Simulation summary

We ran PET-OMat-S (machine-learned potential) on TaTiO$_{4}$ (Cmmm, no. 65) and found that its volume is 11 Å³ per atom.

We ran PET-MAD-S 1.6 (machine-learned potential) on ordered Hg$_{0.5}$Zn$_{0.5}$Te (R3m, no. 160) (ε$_{biax}$ = -1.2% in the (0001) plane) and found that its volume is 31 Å³ per atom.

When Hg3SeTe2 (P3m1) is calculated with DFT-PBEsol, the volume is 33 Å³ per atom.

When a freestanding sheet of BiGe$_{2}$SbS$_{5}$ is calculated with HSEsol, the calculated band gap is 1.0 eV.

When HfSi$_{2}$N$_{4}$ (Pm, no. 6) is calculated with PET-MAD-S 1.6 (machine-learned potential), the volume is 12 Å³ per atom.

We ran DFT-PBEsol on Ba$_{2}$LaAu$_{3}$O$_{7}$ (Pmmm, no. 47) and found that its density of states within about 0.4 eV of the Fermi level is 0.171 states/eV per atom.

We ran RPBE on rhombohedral LiNbO$_{3}$ (R3c, no. 161) (ε$_{biax}$ = +1.5% in the (0001) plane, all other strains zero) and found that its calculated band gap is 3.4 eV. In the lab, unstrained LiNbO3 (R3c) shows an optical gap of 3.8 eV (optical absorption).

We ran DFT-PBEsol on AuCu3-type LaBi$_{3}$ and found that its density is 10.55 g/cm³, its mean distance to the nearest neighbour is 3.493 Å, its lattice constant a is 4.939 Å and its mean distance from the Bi site to its 12 nearest neighbours is 3.493 Å. In the lab, it shows a = 4.99 Å.